Simulation summary

According to HSE06 hybrid DFT, cubic PtSe₂ (Fd-3m, #227) has a calculated smallest direct gap of 1.610 eV. At the r2SCAN meta-GGA level, orthorhombic B₄PAs₂Sb (Pmm2, #25) shows a mean electron effective mass of 0.29 electron masses. According to LDA+SOC, RhSn (P63/mmc) has a calculated band gap of 0.00 eV. At the HSE06 hybrid DFT level, tetragonal La₃FeSb (P4mm, #99) shows a density of states within about 0.2 eV of the Fermi level of 0.641 states/eV per atom, a shear modulus (Hill average) of 27.20 GPa, a Young's modulus (Hill average) of 68.41 GPa, an elastic constant C11 of 65.35 GPa, an elastic constant C12 of 37.97 GPa and an elastic constant C13 of 28.28 GPa. According to TASK, tetragonal LiAcPb₂Se₄ (I4/mmm, #139) has a mean electron effective mass of 0.19 electron masses. According to r²SCAN-L, tetragonal HfMnRu₂ (P4/mmm, #123) (keeping the NbMnRu₂ lattice) has a density of states within about 0.2 eV of the Fermi level of 0.498 states/eV per atom, a mean Fermi velocity of 4.388 10⁵ m/s, a spin polarisation near the Fermi level of 56.53 % and a largest spin moment on one atom of 3.374 μB. According to MACE-MPA-0 (machine-learned potential), KAgZn3O4 (Cm) (+2.4% biaxial strain in the (010) plane) has an energy relative to the unstrained cell of 6.625 meV/atom and a mean in-plane stress, positive in tension of 3.001 GPa. At the SevenNet-0 (machine-learned potential) level, trigonal Nb₂C (P-3m1, #164) (ε_biax = +1.6% in the (10-10) plane) shows a volume of 14.6 Å³ per atom. At the HSE06+D3(BJ) level, P (P2/m) (-0.5% uniaxial strain along [010]) (remark: without LO-TO splitting) shows a highest zone-center phonon frequency of 499 cm⁻¹. Measurements on unstrained P (orthorhombic A17 black phosphorus, Cmce) find a highest zone-centre phonon of 467 cm⁻¹ (Raman). According to DFT (PBEsol), GeCu2O4 (C2/c) (-1.2% uniaxial strain along [100]) has a lowest optical phonon at the zone centre (negative if imaginary) of 93.25 cm⁻¹. According to vdW-DF-cx, tetragonal Fe₃SnAl₂ (P4/mmm, #123) (remark: doubtful: the cell isn't fully relaxed) has a net magnetic moment of 0.19 μB per atom. At the MACE-MPA-0 (machine-learned potential) level, rhombohedral ScCuOS (R-3m, #166) shows a shear modulus (Hill average) of 55.34 GPa, a Young's modulus (Hill average) of 142.8 GPa, an elastic constant C11 of 185.2 GPa, an elastic constant C12 of 93.38 GPa, an elastic constant C13 of 69.89 GPa and an elastic constant C33 of 185.2 GPa. At the HSE06 hybrid DFT level, Na2LiTaSSe3 (Cm) (remark: doubtful: it includes the strain energy of another functional's geometry) shows an energy of mixing from Li3TaSSe3 and Na3TaSSe3 in the R3m structure of -3.839 meV/atom. According to r2SCAN meta-GGA, cubic AlN (Fm-3m, #225) (ε_biax = -0.5% in the (001) plane) has a density of 4.174 g/cm³, a mean distance to the nearest neighbour of 2.007 Å, a shortest distance from N to its first shell of neighbours of 2.007 Å, a longest distance from N to its first shell of neighbours of 2.025 Å and a strain normal to the (001) plane of 0.383 %. Measurements on unstrained AlN (wurtzite, P63mc) find a density of 3.26 g/cm³ (300 K). According to PET-MAD-S 1.6 (machine-learned potential), cubic Cs₂SrCaH₆ (Fm-3m, #225) has a lowest optical phonon at the zone centre (negative if imaginary) of 73.47 cm⁻¹. At the GFN1-xTB (tight binding) level, rhombohedral InGa₃P₃As (R3m, #160) (ε_biax = -0.5% in the (0001) plane) shows a volume of 23.2 Å³ per atom.